## ZrBr4 [P2/c], -3% biaxial strain in the (001) plane
HSE06@PBE results
computed E_g^dir: 4.179 eV

## TaNb3P4 [Pmm2]
DFT (PBE) results
V/N: 16.0 Å3/atom

## BaPbTi2O6 [Pmm2, no. 25], +1.5% isotropic strain within the (100) plane
DFT (r2SCAN) results
remark: doubtful: it relaxed to a cell whose proportions differ from the given one's by over 8%
V/N: 13.2 Å3/atom

## CoPt2Ni2Si4 [P3m1, no. 156], ε_[0001] = -0.5%, uniaxial
DFT (r2SCAN) results
mean density of states in a window of roughly ±0.2 eV centred on E_F: 0.455 states/eV per atom

## Li6S2HCl [C2, no. 5]
PET-OMat-S (machine-learned potential) results
formation energy per atom: -1.16 eV atom⁻¹

## rock-salt ZnO [Fm-3m], -2% biaxial strain in the (110) plane
GW (G0W0 from PBE) results
computed E_gap: 1.92 eV
experiment: unstrained ZnO (hexagonal): band gap = 3.44 eV (direct, at low temperature)

## thorium hexaboride [Pm-3m, no. 221], -0.8% isotropic strain within the (001) plane
DFT (r2SCAN) results
lowest ω_opt(Γ) (< 0 if imaginary): 183.9 cm-1

## HfNbSe4 [R-3m, no. 166], at a pressure of 6 GPa
DFT (PBEsol) results
mean density of states in a window of roughly ±0.2 eV centred on E_F: 0.634 states/eV per atom

## alpha-dilanthanum trisulfide, +0.5% isotropic strain within the (001) plane
DFT-LDA results
lattice parameter a: 7.463 angstrom
lattice parameter b: 4.113 angstrom
lattice constant c: 15.44 angstrom
density: 5.241 g/cc
mean nearest-neighbour distance: 2.850 angstrom
min. La–1NN distance: 2.835 angstrom
experiment: La2S3 (Pnma): a = 7.66, b = 4.22, c = 15.95 Å (diffraction, on the paper's own axes); unstrained La2S3 (α, Pnma): density = 4.9 g/cm³ (pycnometry)

## HfZrGe2O8 [P422, no. 89], -2.4% isotropic strain within the (001) plane
HSE06@PBE results
computed E_gap: 5.75 eV

## AgCuH2O2 [P-4m2, no. 115]
DFT-LDA results
remark: doubtful: it includes the strain energy of another functional's geometry
formation energy per atom: -0.52 eV atom⁻¹

## Sr3ZrHfTiO9 [Amm2], -1.5% biaxial strain in the (100) plane
PET-OMAD-S (machine-learned potential) results
E_strained − E_unstrained: 6.732 meV atom⁻¹
average in-plane stress (tensile positive): -5.610 GPa

## Nb2O5 [Pbam]
DFT (PBEsol) results
energy per atom referenced to the I4/mmm structure: -65.15 meV atom⁻¹

## Ga3AlSb4 [Amm2]
GLLB-SC results
computed E_gap: 0.71 eV

## CsVBr3 [P63/mmc, no. 194]
RPBE results
remark: not the ground state
maximum local spin moment: 2.499 μB
experiment: ordered moment = 1.87 μB (for V, at a low temperature, by neutron scattering)

## V2Se5 [Cmmm]
DFT (PBEsol) results
remark: doubtful
mean density of states in a window of roughly ±0.2 eV centred on E_F: 0.480 states/eV per atom
spin polarization P close to the Fermi level: 1.44 %